Simulation summary

Calculations on NaSnS2 (space group R-3m) with r2SCAN+rVV10 yield an enthalpy of formation of -0.83 eV/atom.
With r2SCAN+U, we obtain for Na2MgMnF6 (space group P21/c, no. 14) an enthalpy of formation of -3.25 eV/atom.
Calculations on Al2SiO5 (space group Imm2, no. 44) with DD-r2SCANH yield a computed band gap Eg of 9.35 eV. Measurements on Al2SiO5 (Pnma) find a band gap of 9.1 eV (single crystal, XPS valence edge plus core-level electron energy loss onset).
Calculations on spinel MgGa2O4 (space group Fd-3m) (temperature: 300) with Boltzmann equation in the hybrid HSE06 yield an orientationally averaged κph at room temperature from the BTE with HSE06 force constants of 22.40 W/mK, a κL along the lowest-κL direction (HSE06, 300 K) of 22.4 W/mK, a ratio of largest to smallest principal lattice thermal conductivity at room temperature from the phonon Boltzmann equation at the HSE06 level of 1.00, a phonon ⟨Γ/ω⟩ at room temperature (HSE06, BTE) of 1.49 % and a κC/(κP + κC) at room temperature (phonon BTE, HSE06) of 3.65 %. When it is measured, the thermal conductivity is 16.26 W/(m K) (spinel, single crystal, 298 K).
Calculations on B3O2F5 (space group P21/c, no. 14) with r²SCAN yield a volumetric mass density of 2.24 g cm⁻³, a signed distance to the hull of all other phases (positive above) of 8 meV/atom and an atomization energy per atom of 5.71 eV/atom.
Calculations on TiV2C3 (space group P21/m, no. 11) with r²SCAN yield a bulk modulus of 302 GPa.
Calculations on the (201) surface of IrPSe (space group P213) with r2SCAN+rVV10 yield an E_surf of 2.02 J m-2.
With strained cells' levels (r2SCAN, without spin-orbit coupling), we obtain for CaPbSe2 (space group P4/mmm, no. 123) a valence-band deformation potential of 2.1 eV.
Calculations on NiRh3O6 (space group R3, no. 146) with r²SCAN yield an enthalpy of formation of -0.95 eV/atom.
With HSE06, we obtain for Os4Te3Se5 (space group Pm) a computed band gap Eg of 1.12 eV.
With r²SCAN, we obtain for Li2ZnSeS (space group P3m1, no. 156) a volume of 17.9 Å³ per atom.
Calculations on Cs2MnZrTa2O6F6 (space group C2/m, no. 12) with r2SCAN+U+rVV10 (remark: the magnetic order is undecided) yield a magnetic moment of 0.00 μB/atom.
With r²SCAN, we obtain for the (100) surface of Be2Ge3O8 (space group C2/m) an ionisation energy of 6.50 eV.
Calculations on RaTcO3 (space group P63/mmc) with r²SCAN yield a magnetic moment of 0.00 μB/atom.
With HSE06+D3, we obtain for Cd2AsI (space group Pbam) a computed lowest direct bandgap of 1.74 eV, a computed SOC-corrected band gap of 1.57 eV, a volumetric mass density of 5.83 g cm⁻³ and a signed distance to the hull of all other phases (positive above) of 15 meV/atom.
With r2SCAN+rVV10, we obtain for As2Te2Se (space group P21/c, no. 14) a volumetric mass density of 5.55 g cm⁻³ and an atomization energy per atom of 2.79 eV/atom.